First-principles data

| Crystal | Space group | Case | Theory | Remark | Result | observed |
|---|---|---|---|---|---|---|
| SnSSe (110) | I41md | 7.9 Å thick layer | LDA | - | E_vac − E_CBM 5.3 eV | - |
| stannite SnCdCu2Se4 | - | vanadium replacing tin, site fraction 1/4 | PBEsol | - | substitutional energy 0.0 eV | - |
| CuAl2 (010) | Cmcm | 5.8 Å thick layer | r2SCAN+D3(BJ)-ATM | - | surface formation energy 1.5 J/m^2 | - |
| ZrHfGe2O8 | I-4 | gallium replacing germanium (Ga(Ge)) (site 2 of 2), site fraction 1/4 | PBE | - | total spin moment per cell 1 μB; highest spin magnetic moment among all atomic sites 0.103 μB | - |
| BiSbSeTe2 | C2/m | sheet, 2 layers | PBE+D3(BJ) | - | E_vac − E_CBM 4.5 eV | - |
| α-CsHF2 | I4/mcm | (100) surface, 6.1 Å film | r²SCAN | doubtful: it includes the strain energy of another functional's geometry | surface formation energy 0.2 J/m^2 | - |
| In4CuAg (100) | I422 | 10.2 Å thick layer | PBEsol | - | density of states within about 0.2 eV of the Fermi energy 0.455 states/eV per atom | - |
| cubic AlN | F-43m | - | PBEsol | - | computed smallest valence-to-conduction band gap at the same k-point 4.075 eV | AlN (F-43m): smallest direct gap = 5.93 eV (film, spectroscopic ellipsometry) |
| V2CuO6 | P-1 | - | HSE06 | - | computed energy gap between occupied and unoccupied states 3.305 eV; highest spin magnetic moment among all atomic sites 0.743 μB | ordered moment = 0.72 μB (triclinic, for Cu, 0 K, powder neutron diffraction with NMR extrapolation) |
| Hg2AsI | R3m | (11-20) surface, 6.8 Å film | PBEsol | - | surface formation energy 0.1 J/m^2 | - |
| Ga3PAs2 | Imm2 | (010) surface, 18.0 Å film | PBE | - | VBM depth below vacuum 5.0 eV | - |
| Al3PAs2 | P3m1 | neutral arsenic vacancy (V(As)) (site 1 of 2), supercell of 54 atoms | PBEsol | - | average outward displacement of the defect's nearest neighbors -0.277 Å; largest displacement of a host atom 0.331 Å | - |